Computed values

formula	space group	system	method	remark	theoretical E$_{g}$ [eV]	experiment
SrAgAuSiTe$_{3}$Se	P1	-	GW (G0W0@PBE)	-	1.28	-
Zr3PtS8	P-3m1	-	LDA	-	0.60	-
CrWN$_{2}$	R3m	parallel spin alignment	HSE06	-	0.00	-
In$_{5}$GaSb$_{5}$As	P3m1	-	HSE06	-	0.00	-
Ba$_{2}$BiTaO$_{6}$	R$\bar{3}$	+3.6% shear deformation between [1$\bar{1}$00] and [0001]	LDA	-	2.49	Ba2BiTaO6 (R-3): band gap = 3.2 eV (film, 40 nm, optical absorption)
ordered Ge$_{0.8}$Si$_{0.2}$C	Cm	+0.5% [010] uniaxial strain	revTPSS	-	0.00	-
α-N	Pa-3	-	rev-vdW-DF2	doubtful: the pseudopotential, basis or grid may have caused an error	7.10	N2 (Pa-3): optical gap = 8.5 eV (film, 6 K, VUV absorption)
PbCd4S5	I4/mmm	-	r2SCAN	-	0.00	-
Ag$_{3}$PS$_{4}$ (silver tetrathiophosphate)	Pmn2$_{1}$	-	Hartree-Fock	-	9.21	optical gap = 2.43 eV (at room temperature, by diffuse reflectance)
Li$_{7}$Au$_{2}$	P$\bar{3}$1m	-	rMS-RPBEl	-	0.00	-
Ta2Mn	I4/mmm	-	HSEsol+SOC	-	0.00	-
Pb$_{2}$SnSSe$_{2}$	P$\bar{3}$m1	-	HSE06	-	0.44	-
Al$_{4}$GaNP$_{4}$	Imm2	-1% [001] uniaxial strain	r2SCAN	-	0.94	-
NaPdTl2F6	I4/mmm	-	PBEsol	-	0.00	-
ZrPdSi	Pnma	at 2 GPa	HSE06	-	0.00	-
ordered ZrS$_{0.2}$Se$_{1.8}$	P3m1	at p = 3 GPa	HSE06+D3	-	0.60	-
Li$_{2}$MgF$_{4}$	Cmmm	-	HSE06	-	10.12	-
Sr3MgO4	Pm-3m	-	LDA (VWN)	-	2.04	-
La (lanthanum)	P6$_{3}$/m	-	HSE06	-	0.00	La (fcc, Fm-3m): band gap = 0 eV (a metal, no gap)
Hf$_{3}$CrN$_{4}$	R$\bar{3}$m	-	PBEsol+SOC	-	0.00	-
Sr2In6Si	P-3m1	-	OFR2	-	0.00	-
ScBiS$_{3}$	P$\bar{1}$	P$\bar{1}$ ordering, 58% unlike pairs	SOGGA11-X	-	3.71	-
KGeBiI$_{6}$	P312	-	B1WC	-	3.13	-
WPt$_{2}$Co	Cmcm	at the lattice parameters of WRh$_{2}$Co	HSE06	-	0.00	-
K$_{2}$ZrCu$_{2}$S$_{4}$	C2/m	at the lattice parameters of K$_{2}$ThCu$_{2}$S$_{4}$	HSE06	-	1.31	-
Li2PdS2	Cmc21	-	HSE06	-	1.72	-
UBi$_{2}$ (uranium dibismuthide)	P4/nmm	-	TASK	not the ground state	0.00	band gap = 0 eV (a metal, no gap)
TiNb3S4Se4	P3m1	at 4.5 GPa	HSE06+D3(BJ)	-	0.00	-
Ca3N2	P-3m1	-	SOGGA	-	1.72	Ca3N2 (α, anti-bixbyite, Ia-3): band gap = 1.55 eV
Sc$_{3}$UCo$_{6}$Ge$_{2}$	P3m1	(0001) in-plane biaxial strain of +1%	r2SCAN	-	0.00	-
Tb2O2S	I4/mmm	-	PBEsol	-	0.00	-
CaLaGdCu6	P-6m2	-	r2SCAN	-	0.00	-